DFT results

lanthanum selenite (Pnma) | r2SCAN | V/N 15.4 Å³/atom [measured: volume 15.13 Å³/atom (300 K, diffraction)]
TaTiLaO6 (Pna2_1), start: r²SCAN | GW (G₀W₀@r2SCAN) | calculated bandgap energy 4.89 eV
vanadium (Pm-3n), no spin | r2SCAN+rVV10 | V/N 13.4 Å³/atom [measured: V (Im-3m): volume 13.82 Å³/atom (diffraction)]
KSr4B3O9 (Ama2) | r2SCAN | bulk elastic modulus 84 GPa
CuTeSe (P2_13) | r2SCAN+rVV10 | bulk elastic modulus 66 GPa
GaPtO4 (Cmmm) | r2SCAN | ⟨γ⟩_Wulff 1.06 J m-2 | surface area fraction of the dominant form on the equilibrium crystal shape 49 % | flatness of the Wulff polyhedron 3.047 | crystal elongation from the Wulff construction 1.06 | equilibrium morphology sphericity 0.76 | ΔEf (5 nm particle) -1.023 eV per atom
Sb5Se8 (F-43m) | r2SCAN | V/N 31.9 Å³/atom
Ta11CrN12 (C2) | r2SCAN | bulk elastic modulus 343 GPa
Ru3Zr2Si4 (C2/c) | r2SCAN | modulus of rigidity (G) 110 GPa | Young's modulus 281 GPa
chalcopyrite magnesium germanium phosphide | HSE06 | calculated minimum direct band gap 2.10 eV [measured: MgGeP2 (sphalerite, F-43m): band gap 2.0 eV]
Zr2Hf3N4 (C2/m) | r2SCAN | surface energy of the most stable facet and termination in the N-rich limit 1.63 J m-2
Ga5Ti2 (P4/mbm), (111) facet | r2SCAN | γ_surf 1.53 J m-2